Simulation summary

TaNb2VO10 [Pm] (-1% uniaxial strain along [010]) was studied in HSEsol, where its theoretical band gap equals 2.92 eV.

Ga6SbAs5 [P3m1] (+3% biaxial strain in the (11-20) plane) was studied in WC, where its theoretical band gap equals 0.00 eV.

ZrTiO4 [P-4m2] was studied in DFT-HSE06, where its theoretical band gap equals 3.84 eV. In experiments on ZrTiO4 (alloy, Pbcn), the band gap is 3.65 eV (diffuse reflectance at room temperature).

InGa5N6 [Cm] was studied in HSE06@PBE, where its theoretical band gap equals 2.44 eV.

Within PBE0@PBE, wurtzite gallium phosphide [P63mc] is found to have a theoretical band gap of 2.70 eV. In experiments on GaP (P63mc), the band gap is 2.19 eV (nanostructure, film, 10 K, photoluminescence excitation).

Within GLLB-SC, Ga3PAs2 [Cm] is found to have a theoretical band gap of 1.18 eV.

LiNbS3 [R3c] (-1.5% biaxial strain in the (0001) plane) was studied in PBE0@PBE, where its theoretical band gap equals 2.36 eV.

Within DFT-HSE06, Li2P3 [C2/m] is found to have a theoretical band gap of 1.50 eV.